At the HSE06 hybrid DFT level, beta-Al2TiO5 (Cmcm) (+1.2% biaxial strain in the (001) plane) shows a calculated direct gap E_g,dir of 4.901 eV.

At the PBE0 level, LiNaBi2Te4 (Imma) (Imma order with 62% unlike pairs) (remark: doubtful: it includes the strain energy of another functional's geometry) shows a total energy with respect to the P2/m-ordered phase of 70.84 meV atom⁻¹.

At the optB88-vdW level, Mo3InO9 (P6mm) (remark: doubtful: it includes the strain energy of another functional's geometry) shows a formation energy from the elements of -2.08 eV per atom.

At the PET-OMAD-S (machine-learned potential) level, ordered K2Cd0.5Zn0.5Sn (Cm, no. 8) shows a G_H of 7.33 GPa, a VRH Young's modulus of 18.67 GPa, a maximum zone-centre phonon frequency ω_max of the modelled cell of 224.2 cm-1, an energy measured from that of the C2/m ordering with an unlike-pair fraction of 100% of 0.582 meV atom⁻¹, a VRH Poisson's ratio of 0.273 and a polycrystalline longitudinal elastic wave velocity v_l of 2.645 km/s.

At the r2SCAN meta-GGA level, Hg3SnSe2Te2 (P4/mmm, no. 123) shows a density of states N(E) averaged over approximately E_F ± 0.2 eV of 0.359 states/eV per atom.

According to DFT (PBEsol), IrRhSi2 (P21/m, no. 11) (-1% isotropic strain within the (010) plane) has a total energy per atom referenced to zero strain of 2.391 meV atom⁻¹ and a mean in-plane stress σ_∥ (positive = tensile) of -2.902 GPa.

According to PET-MAD-S 1.6+D3(BJ) (machine-learned potential), C22H10Cl4N2 (P-1) (at 1 GPa) has an average volume per atom of 11.6 Å³ per atom. In experiments on C22H10Cl4N2 (P-1) at ambient pressure, the volume is 12.57 Å³/atom (174 K, diffraction).

At the AM05 level, ordered Pb2SnTe1.5Se1.5 (C2/m, no. 12) shows a calculated energy band gap of 0.15 eV.

At the RPA@r2SCAN level, α-O (C2/m) (started as C2/c) (remark: doubtful: it includes the strain energy of another functional's geometry) shows a total-energy difference E − E_C2/m of -0.04 meV atom⁻¹.

According to DFT (PBEsol), D022 TaPd3 (I4/mmm, no. 139) has a C13 of 184.5 GPa, a C33 of 348.5 GPa, a C44 of 128.9 GPa, a VRH Poisson's ratio of 0.317, a polycrystalline longitudinal elastic wave velocity v_l of 5.182 km/s and a shear sound speed (polycrystalline) of 2.685 km/s.

At the rev-vdW-DF2 level, HgCdSTe (R3m) (-2% biaxial strain in the (0001) plane) shows an average volume per atom of 30.6 Å³ per atom.

According to MACE-MPA-0 (machine-learned potential), PbGe4Se3Te2 (I4mm) has a softest optical mode frequency at q = 0 (negative if unstable) of -85.28 cm-1.

At the HSE06 hybrid DFT level, Si (C2/m, no. 12) shows a calculated direct gap E_g,dir of 1.259 eV. As measured, Si (Fd-3m) has a smallest direct gap of 3.34 eV (at zone centre).

At the WC level, ScZrN2 (P4/mmm, no. 123) shows a density of states N(E) averaged over approximately E_F ± 0.2 eV of 0.225 states/eV per atom and an avg. Fermi velocity v_F of 8.637 10⁵ m/s.

At the r2SCAN meta-GGA level, ScAgSn2Se4 (P1, no. 1) shows a theoretical density of 5.905 g/cm3, a mean distance to the closest neighbouring atom of 2.796 Å, a cell parameter a of 8.122 Å, a lattice parameter b of 8.322 Å and a unit cell dimension c of 10.87 Å.

According to HSE06 hybrid DFT, CuNbO3 (C2/m, no. 12) ([001] axis strained uniaxially by +1.5%) has a calculated direct gap E_g,dir of 2.307 eV. In experiments on unstrained CuNbO3 (C2/m), the smallest direct gap is 2.09 eV (powder, diffuse reflectance).

According to optB88-vdW, In5SbS9 (P31m, no. 157) (remark: doubtful: it includes the strain energy of another functional's geometry) has a formation energy from the elements of -0.64 eV per atom.

According to WC, AgAuZnSiSe4 (I-4, no. 82) has an average volume per atom of 23.6 Å³ per atom.

At the mBJ level, Be2Cd3SSe4 (I-4m2) (+3% biaxial strain in the (001) plane) shows a conduction-band effective mass of 0.22 m₀.

At the PBEsol+SOC level, Fe2MnPd (Fm-3m, no. 225) (at 20 GPa) shows a net spin moment of 1.73 μB/atom.

At the PET-OMat-S (machine-learned potential) level, NbWCoAl6 (P2, no. 3) shows an average volume per atom of 15.2 Å³ per atom.

At the r2SCAN+SOC level, MgLa2Li3Al4 (P-4m2, no. 115) shows a calculated energy band gap of 0.00 eV.

At the GAM level, Zn3HgSe2Te2 (Amm2) shows an E_onset (α = 10 μm⁻¹) of 2.081 eV, a reflectance at 589 nm of 31.36 %, a real refractive index (589 nm) of 3.467, an extinction coefficient κ (λ = 589 nm) of 0.498, a real refractive index (193 nm) of 1.827 and an extinction coefficient κ (λ = 193 nm) of 2.202.

According to r2SCAN+rVV10, SrMnWO6 (P312, no. 149) has a formation energy from the elements of -2.59 eV per atom.